We ran PBEsol on a freestanding sheet of ordered W0.5Mo0.5Se2 (+2% equibiaxial in-plane strain) and found that its theoretical minimum direct band gap is 1.395 eV.
When Pb2HfTiO6 (P4/mmm) is calculated with rSCAN, the theoretical minimum direct band gap is 1.989 eV.
When ordered In0.8Ga0.2As (I-4m2) is calculated with HSE06, the theoretical minimum direct band gap is 0.207 eV. Experimentally, In0.8Ga0.2As (alloy, zinc blende, F-43m) has a band gap of 0.51 eV (film, 300 K, photoluminescence).
We ran WC on SrPb2Zr2Nb2O12 (R-3m) and found that its theoretical minimum direct band gap is 2.231 eV.
We ran HSE06@PBE on KBiO2 (R-3m) (at 10 GPa) and found that its theoretical minimum direct band gap is 2.818 eV.
When Pb4SeSTe2 (P2/m) is calculated with HSEsol, the theoretical minimum direct band gap is 0.777 eV.
We ran WC on CaHgGeSe3 (P-6) and found that its theoretical minimum direct band gap is 1.375 eV.
When Sn2GeSiO8 (C2) (uniaxial strain ∥ [100]: -3%) is calculated with PBE+D3, the theoretical minimum direct band gap is 2.685 eV.
We ran WC on rutile hafnia (uniaxial strain ∥ [100]: -2%) and found that its theoretical minimum direct band gap is 3.864 eV. Experiment gives unstrained HfO2 (phase not stated) a smallest direct gap of 5.9 eV.
We ran HSE06@PBE on tetragonal perovskite strontium hafnate (+4.5% equibiaxial strain in (001)) and found that its theoretical minimum direct band gap is 5.610 eV. Experimentally, SrHfO3 (Pnma) has a band gap of 6.1 eV (film, spectroscopic ellipsometry).
We ran PBE0@PBE on Zn5HgSTe5 (Cm) and found that its theoretical minimum direct band gap is 2.062 eV.
We ran HSE06@PBE on a sheet of Ga2SeS (+2% biaxial strain in its plane) and found that its theoretical minimum direct band gap is 2.520 eV.
When paraelectric lithium niobate (R-3c) (-1.5% equibiaxial strain in (0001)) is calculated with PBEsol, the theoretical minimum direct band gap is 2.735 eV. As measured, unstrained LiNbO3 (R3c) has a smallest direct gap of 4.12 eV (optical absorption).
When Sc2O3 (R-3c) is calculated with HSE06, the theoretical minimum direct band gap is 6.108 eV. Experiment gives Sc2O3 (cubic, Ia-3) a band gap of 6.0 eV.
We ran HSE06@PBE on Ba3SrNb2O9 (P-3m1) (+3% equibiaxial strain in (0001)) and found that its theoretical minimum direct band gap is 4.597 eV.
We ran r2SCAN on a freestanding sheet of InGaNb2S4Se4 (in the ScInNb2S4Se4 lattice) and found that its theoretical minimum direct band gap is 0.334 eV.
When ilmenite-type magnesium metastannate is calculated with PBE0@PBE, the theoretical minimum direct band gap is 5.310 eV.
We ran HSE06+D3(BJ) on Al5P2As2Sb (Imm2) and found that its theoretical minimum direct band gap is 1.674 eV.
When In4SiGe3O14 (R-3m) (uniaxial strain ∥ [1-100]: -3%) is calculated with HSE06@PBE, the theoretical minimum direct band gap is 2.855 eV.
When Sn3GeSi2N8 (Pm) (+1% biaxial strain in the (100) plane) is calculated with PBE, the theoretical minimum direct band gap is 1.015 eV.
When PbSi5N8 (F-43m) (on the lattice of GeSi5N8) is calculated with GLLB-SC, the theoretical minimum direct band gap is 4.492 eV.
We ran HSE06@PBE on AgAuF4 (silver tetrafluoroaurate) (I4/mcm) and found that its theoretical minimum direct band gap is 3.214 eV.
When BaGeCO (P3m1) is calculated with PW91, the theoretical minimum direct band gap is 1.081 eV.
We ran LDA on Sb2TeSe (P3m1) (-1% biaxial strain in the (0001) plane) (remark: doubtful: the gap is so narrow that the bands may be crossed or inverted) and found that its theoretical minimum direct band gap is 0.136 eV.